DFT results

At the DFT-r2SCAN level, Na$_{3}$Li$_{3}$TePo$_{2}$ in Imm2 shows a volume per atom of 29.5 Å³ per atom. At the DFT-HSE06 level, SrMgCuGa in R3m (remark: doubtful) shows an average Fermi velocity of 5.824 10⁵ m/s. At the DFT-HSE06 level, V4Mo3W in Fmmm shows a volume per atom of 14.3 Å³ per atom. According to DFT-r2SCAN, YInSSe in R3m has a direction-averaged hole mass m$_{h}$ (harmonic mean) of 0.349 m_0, a Voigt–Reuss–Hill shear modulus of 16.10 GPa, a Young's modulus E in the Hill approximation of 40.89 GPa, a second-order elastic constant C$_{11}$ of 69.65 GPa and a second-order elastic constant C$_{12}$ of 21.04 GPa. According to DFT-r2SCAN, La$_{2}$Zr$_{2}$BiPb in Imma has a mean interatomic distance between lead and its 9 nearest neighbouring atoms of 3.257 Å. According to MACE-MPA-0 (machine-learned potential), SrMgTe$_{2}$ in R$\bar{3}$m has a Voigt–Reuss–Hill shear modulus of 20.27 GPa, a Young's modulus E in the Hill approximation of 51.84 GPa, a second-order elastic constant C$_{11}$ of 62.06 GPa, a second-order elastic constant C$_{12}$ of 28.55 GPa, a second-order elastic constant C$_{13}$ of 24.97 GPa and a second-order elastic constant C$_{33}$ of 70.81 GPa. At the r²SCAN+D3(BJ) level, ZnMoO4 in P21/c (remark: doubtful: it includes the strain energy of another functional's geometry) shows an E$_{form}$ of -1.89 eV atom⁻¹. Experimentally, ZnMoO4 (P-1) has a formation enthalpy of -1139.7 kJ/mol, or -1.9687 eV/atom. At the TPSS level, WP in I4$_{1}$md shows an average DOS within approximately ±0.2 eV of the Fermi level of 0.532 states/eV per atom and an average Fermi velocity of 4.789 10⁵ m/s. At the DFT-r2SCAN level, MgCd$_{2}$Sn in P4/mmm (at the lattice parameters of MgAg$_{2}$Sn) shows an average nearest-neighbor distance of 3.007 Å and an average nearest-neighbor distance at the 12-coordinate Cd site of 3.017 Å. At the PBEsol+DMFT level, D1a WNi$_{4}$ shows a calculated electronic band gap of 0.00 eV. At the DFT-PBEsol level, Ga$_{3}$PAsSb in C222$_{1}$ shows an electron effective mass m* of 0.04 m_0. At the vdW-DF-cx+U level, LiFeSn2O6 in R3 (remark: not the ground state) shows a net spin moment of 0.50 μ_B/atom. At the DFT-r2SCAN level, Lu$_{10}$CuAu in I4/mmm (uniaxial strain ∥ [001]: +1.2%) shows a volume per atom of 26.7 Å³ per atom. According to DFT-r2SCAN, FeCo$_{2}$AlC in P4/mmm ((100) biaxial strain, ε$_{∥}$ = +2%, ε$_{⊥}$ = 0) has an average DOS within approximately ±0.2 eV of the Fermi level of 0.480 states/eV per atom, a spin polarisation of the electronic states near the Fermi level of -28.79 %, a largest local magnetic moment (spin contribution) of 2.264 μ_B, a ΔE vs. the undeformed cell of 12.63 meV/atom and a ⟨σ$_{∥}$⟩ (tension positive) of 8.959 GPa. According to r²SCAN+SOC, PdNi$_{2}$Al in P4/mmm (under an applied pressure of 2.5 GPa) has a net spin moment of 0.20 μ_B/atom. At the DFT-PBEsol level, GdCo$_{3}$B$_{2}$ in P6/mmm shows a net spin moment of 1.16 μ_B/atom. Experiment gives it a saturation moment per atom of 1.15 μB (magnetization). According to DFT-PBEsol, AuIn2 in R-3m has a volume per atom of 23.5 Å³ per atom. In the lab, AuIn2 (Fm-3m) shows a volume of 22.91 Å³/atom (diffraction). According to DFT (LDA), Sc$_{2}$NiAs in Amm2 (-2% (001) biaxial strain) has an average DOS within approximately ±0.2 eV of the Fermi level of 0.684 states/eV per atom and an average Fermi velocity of 2.594 10⁵ m/s. According to SevenNet-l3i5 (machine-learned potential), HfW$_{2}$C$_{2}$ in Immm has a Voigt–Reuss–Hill shear modulus of 76.13 GPa, a Young's modulus E in the Hill approximation of 204.9 GPa, a ν$_{H}$ of 0.346, a polycrystalline longitudinal elastic wave velocity v$_{l}$ of 4.680 km s⁻¹, an aggregate shear-wave velocity V$_{S}$ of 2.272 km s⁻¹ and an elastic-constant Debye temperature T$_{D}$ of 324.6 K. According to HSE12s, GaB$_{3}$N$_{3}$As in P3m1 has a second-order elastic constant C$_{44}$ of 144.1 GPa, a ν$_{H}$ of 0.249, a Vickers hardness predicted by an empirical model of 21.58 GPa, a polycrystalline longitudinal elastic wave velocity v$_{l}$ of 9.200 km s⁻¹, an aggregate shear-wave velocity V$_{S}$ of 5.319 km s⁻¹ and an elastic-constant Debye temperature T$_{D}$ of 845.0 K. At the DFT-HSE06 level, Fe2Pt3Co in C2/m shows a calculated electronic band gap of 0.00 eV. According to DFT-HSE06, MgBe$_{5}$S$_{2}$Te$_{4}$ in P3m1 has a calculated direct gap E$_{g}$,dir of 1.804 eV. According to DD-r²SCANH, KHO in Cmc21 has a calculated direct gap E$_{g}$,dir of 8.251 eV. At the DFT-PBEsol level, MoIrGeSi in P4mm (remark: without LO-TO splitting) shows a highest-frequency Γ mode without LO–TO splitting of 323 1/cm. At the DFT-HSE06 level, LuScB$_{2}$O$_{6}$ in R$\bar{3}$ shows a unit cell dimension a of 4.835 Å, a c of 15.81 Å, a crystallographic density D$_{x}$ of 5.253 g/cc, an average nearest-neighbor distance of 1.537 Å, a distance from scandium to the closest atom in its first coordination shell of 2.121 Å and a longest Sc bond length in the first coordination shell of 2.121 Å. At the DFT-r2SCAN level, Ni$_{2}$PtFe in P4/mmm shows a crystallographic density D$_{x}$ of 12.47 g/cc, an average nearest-neighbor distance of 2.588 Å, a mean interatomic distance between nickel and its 12 nearest neighbouring atoms of 2.588 Å and a mean interatomic distance between platinum and its 12 nearest neighbouring atoms of 2.588 Å. According to HISS, Ba$_{2}$SrLa$_{3}$Ca$_{6}$ in I4mm (+3% (110) biaxial strain) has a volume per atom of 49.5 Å³ per atom. At the PBEsol+DMFT level, LaHfNi2 in Amm2 shows a largest persistent d-electron local moment in the paramagnet of 0.039 μ_B, a maximum instantaneous local moment of a d shell of 1.033 μ_B and a quasiparticle mass enhancement factor m*/m$_{b}$ of 1.093. At the DFT-r2SCAN level, Mg$_{4}$OTe$_{3}$ in R3m shows a volume per atom of 27.9 Å³ per atom. At the DFT-HSE06 level, PtPbS$_{2}$Se in C2/m (at the lattice parameters of PtGeS$_{2}$Se) (remark: doubtful: a control may not isolate what it is meant to, or may not be quite as described) shows a calculated direct gap E$_{g}$,dir of 0.386 eV. At the M06 level, BaSrTe$_{2}$ in P4/mmm (ε = +2% along [001], all other strain components zero) shows a calculated direct gap E$_{g}$,dir of 3.078 eV. At the DFT-r2SCAN level, TiPtRhZn in I$\bar{4}$m2 (at the lattice parameters of TiPtNiZn) shows an average DOS within approximately ±0.2 eV of the Fermi level of 0.385 states/eV per atom, an average Fermi velocity of 6.052 10⁵ m/s, a ħω_p (directional average) of 5.481 eV, a Drude plasma energy ħω_p along the c axis of 7.573 eV, a direction-averaged resistivity scaling figure of merit (ρ$_{0λ}$) of 10.80 10⁻¹⁶ Ω m² and a product of resistivity and electron mean free path in the ab plane of 21.03 10⁻¹⁶ Ω m².